Computed values

Q: What does LDA give for monoclinic Sc$_{6}$Zn$_{6}$SnPb$_{2}$ (C2/m, no. 12) (at a pressure of 3 GPa)?
A: The average DOS within approximately ±0.4 eV of the Fermi level is 0.739 states/eV per atom.

Task: estimate the HSE06 result for Ni8SbP2 (C2/m).
Answer: average DOS within approximately ±0.4 eV of the Fermi level 0.318 states/eV per atom

Task: estimate the PBEsol result for tetragonal SnSeS (P4/mbm, no. 127).
Answer: average DOS within approximately ±0.4 eV of the Fermi level 0.141 states/eV per atom

Task: estimate the SCAN result for rhombohedral PdAu (R$\bar{3}$m, no. 166) (remark: doubtful: the k-mesh, or the interpolation on it, may be too coarse).
Answer: average DOS within approximately ±0.4 eV of the Fermi level 0.876 states/eV per atom

Q: What does optPBE-vdW give for monoclinic TaNiPt (C2/m, no. 12)?
A: The average DOS within approximately ±0.4 eV of the Fermi level is 0.479 states/eV per atom.

Task: estimate the BLYP result for tetragonal YbMnSb$_{2}$ (P4/nmm, no. 129) (AFM ↑↓↑↓) (remark: 4f moments left out).
Answer: average DOS within approximately ±0.4 eV of the Fermi level 0.718 states/eV per atom and largest single-site spin moment (m$_{max}$) 3.430 μB
When YbMnSb2 (orthorhombic Pnma) is measured, the ordered moment is 3.17 μB (single crystal, for Mn, single-crystal neutron diffraction).

Q: What does optPBE-vdW give for rhombohedral Zr$_{2}$Ti$_{2}$Mo$_{3}$N$_{7}$ (R3m, no. 160)?
A: The average DOS within approximately ±0.4 eV of the Fermi level is 0.518 states/eV per atom.

Task: estimate the HSE06 result for trigonal CrCo$_{3}$Sb$_{4}$ (P$\bar{3}$m1, no. 164) (↑↑↓).
Answer: average DOS within approximately ±0.4 eV of the Fermi level 0.294 states/eV per atom, spin polarisation of the electronic states near the Fermi level 2.16 % and largest single-site spin moment (m$_{max}$) 3.415 μB

Q: What does LDA give for trigonal Sr$_{3}$TiAl$_{2}$O$_{9}$ (P$\bar{3}$m1, no. 164)?
A: The average DOS within approximately ±0.4 eV of the Fermi level is 0.562 states/eV per atom.

Q: What does r2SCAN give for La3Rh4Ge4 (Immm) (+1.5% biaxial strain in the (001) plane)?
A: The average DOS within approximately ±0.4 eV of the Fermi level is 0.560 states/eV per atom, the strain energy is 4.825 meV atom⁻¹ and the mean in-plane stress (negative in compression) is 2.479 GPa.

Task: estimate the r2SCAN result for tetragonal CrPd$_{6}$In (P4/mmm, no. 123) (+1.5% axial strain in the [100] direction).
Answer: average DOS within approximately ±0.4 eV of the Fermi level 0.819 states/eV per atom and largest single-site spin moment (m$_{max}$) 3.392 μB

Q: What does HSE06+D3(BJ) give for trigonal NbSn$_{3}$S$_{3}$Se$_{5}$ (P3m1, no. 156) (at a pressure of 1 GPa)?
A: The average DOS within approximately ±0.4 eV of the Fermi level is 0.249 states/eV per atom.